DFT results

crystal & symmetry & case & functional & remark & result & expt. \\
\hline
Mg3BeS4 & #166 & - & optPBE-vdW & - & E_form -1.36 eV/atom & - \\
AlBP2 & Pmn21 & +2.4% uniaxial strain along [001], other dimensions held & M11 & - & theoretical E_gap 5.53 eV & - \\
Sc2CuAg & #123 & - & DFT-PBEsol & - & mean density of states in a window of roughly ±0.4 eV centred on E_F 0.931 states/eV per atom; Voigt–Reuss–Hill shear modulus 35.97 GPa; E_VRH 95.74 GPa; maximum phonon frequency at Γ (simulation cell) 246.8 cm^-1; ν (Hill average) 0.331; speed of sound (longitudinal, polycrystalline) 4.868 km s⁻¹ & - \\
MgPt6Ag & #225 & - & DFT-PBEsol & - & electrical resistivity at 300 K 11.3 micro-ohm cm & - \\
CuAlSnS4 & #82 & - & DFT-r2SCAN & - & frequency of the lowest Γ-point optical mode (negative values denote imaginary frequencies) 85.35 cm^-1 & - \\
MgCeSn & #139 & - & SevenNet-l3i5 (machine-learned potential) & - & C11 81.85 GPa; C12 52.13 GPa; C13 35.61 GPa; C33 91.98 GPa; C44 -1.47 GPa & - \\
CaZn3Al & #107 & - & DFT-HSE06 & - & E_form -0.20 eV/atom & - \\
LaNiO2 & #123 & -2.4% biaxial strain parallel to (001), zero out-of-plane strain & DFT-HSE06 & - & theoretical E_gap 0.00 eV & - \\
SrZnSi2N4 & I-4 & - & HSE06+BSE & - & BSE refractive index at 589 nm 2.407 & - \\
HfS2 & #186 & - & HSE06+D3(BJ) & - & theoretical E_gap 1.66 eV & HfS2 (phase not stated): band gap = 1.96 eV (single crystal, 298 K, indirect, E perpendicular to c, optical transmission) \\
trigonal Se & P3121 & +1.5% uniaxial strain along [1-100] & optB88-vdW & doubtful: it relaxed to a cell whose proportions differ from the given one's by over 8%; without LO-TO splitting & ω_max(Γ) 200 cm^-1 & unstrained Se (trigonal, P3121): highest zone-centre phonon = 233 cm⁻¹ (vibrational spectroscopy) \\
beta-PbO2 & - & (110) in-plane biaxial strain of +1.5% & SG4 & - & energy relative to the unstrained structure 6.308 meV/atom; mean in-plane stress (negative in compression) 4.926 GPa & - \\